First-principles data

- wurtzite BeO (space group P63mc), at 2 GPa: Tersoff (force field) V/N 7 Å3/atom; vs measured: BeO (P63mc) at ambient pressure: volume 6.90 Å³/atom (diffraction)
- Ba2LaAu (space group P4/mmm): GGA-PBEsol (ρλ)_avg over directions 13.95 10⁻¹⁶ Ω m², in-plane ρ0 × λ (⊥ c) 12.89 10⁻¹⁶ Ω m², ρ × λ parallel to the c axis 16.68 10⁻¹⁶ Ω m², νH 0.271, vL (polycrystal) 2.352 km/s, transverse acoustic velocity vT in polycrystalline form 1.319 km/s